crystal, space group, case, functional, remark, calculated band gap E_g [eV], measured
Al1 As3 In2, "P3m1, #156", -, HSE06+D3(BJ), -, 0.76, -
Ag2 Au1 In3, "Amm2, #38", uniaxial strain ∥ [100]: +2%, DFT (LDA), -, 0.00, -
cubic perovskite SZO, -, -, LAK, -, 3.98, -
Mo1 S3 Se1 W1, "P3m1, #156", "(0001) biaxial strain, ε_∥ = +1%, ε_⊥ = 0", GW (G0W0 from LDA), doubtful, 1.20, -
Mo1 Se2 Te2 W1, "P3m1, #156", "uniaxial [1-100] strain of -2.4%, laterally clamped", GLLB-SC, -, 0.71, -
dicalcium germanide (Ca2Ge), "P6_3/mmc, #194", at a pressure of 4 GPa, WC, -, 0.00, -
ZrTiO4, I-4m2, -, GW (G0W0 from PBE), -, 3.84, "ZrTiO4 (alloy, Pbcn): band gap = 3.65 eV (diffuse reflectance at room temperature)"
Al2 P1 Sb1, "R3m, #160", "(0001) biaxial strain, ε_∥ = +1%, ε_⊥ = 0", DFT-HSE06, -, 1.01, -
Fe2 Mn1 Ni3, "P2/m, #10", "(001) biaxial strain, ε_∥ = -2.25%, ε_⊥ = 0", AM05, -, 0.00, -
Ge1 Si1 Sn2, "Pmm2, #25", "(001) biaxial strain, ε = +1%", DFT-PBE, -, 0.00, -
WMoSe4, Pmma, +2% biaxial strain in the (100) plane, PBE+D3(BJ), -, 0.72, "Mo0.5W0.5Se2 (monolayer, P63/mmc): optical gap = 1.65 eV (monolayer, 12 K, photoluminescence)"
AuBNBr, P3m1, -, rev-vdW-DF2, -, 0.00, -
LaBi2FeO6, R3, at 20 GPa, DFT-HSE06, -, 3.10, -
B2 N1 P1, "Cm, #8", uniaxial strain ∥ [001]: -2.4%, DFT-HSE06, -, 0.00, -
Ge3 Sn2, "Cm, #8", "(001) biaxial strain, ε = +1.5%", DFT (LDA), -, 0.00, -
In1 Ir1, "Pm-3m, #221", -, PW91, -, 0.00, -
Ge1 O7 Sc2 Si1, "Cm, #8", -, DFT-HSE06, -, 6.39, -
As1 In2 P1, "I-42d, #122", uniaxial strain ∥ [001]: +1%, DFT-HSE06, -, 0.62, -
Cd5 Se2 Te3, "I-4m2, #119", at a pressure of 1 GPa, DFT-HSE06, -, 1.32, CdSe0.4Te0.6 (alloy) at ambient pressure: band gap = 1.32 eV (minimum of gap versus composition)
In1 N6 Y5, "C2/m, #12", -, SCAN, -, 1.30, -
Ge2 Hf1 Nb1 O6, "I4mm, #107", at a pressure of 6 GPa, DFT-PBEsol, -, 0.00, -
wurtzite SnC, P63mc, -, DFT (LDA), -, 1.03, -
IrCoNi2Al4, Pmmm, -, DFT-r2SCAN, -, 0.00, -
Br1 Cl3 Mg2, "P-1, #2", -, HSE06@PBE, -, 6.33, -
B1 Ga3 N8 Sc4, "Pm, #6", -, rev-vdW-DF2, -, 1.87, -
Hf1 Nb1 O8 Ti2, "P422, #89", -, revTPSS, -, 0.00, -
Mo2 S6 W1, "Cm, #8", "uniaxial [010] strain of +1.5%, laterally clamped", GFN1-xTB (tight binding), doubtful: it relaxed to a cell whose proportions differ from the given one's by over 8%, 1.18, -
Cd1 Hg1 Se1 Te1, "P222_1, #17", -, WC, -, 0.00, -
Cd1 O4 Pb3, -, "2D sheet, +0.8% in-plane biaxial strain", HSE06@PBE, -, 2.66, -
Al1 As3 Ga2, "P-4m2, #115", ordered P-4m2 structure with 44% unlike-atom pairs, DFT-HSE06, -, 1.71, -
Ag5 As1 In1 O6, "P312, #149", -, LAK, -, 0.00, -
Ag2 Bi1 Ga1 O4, "P-3m1, #164", -, DFT (LDA), -, 0.49, -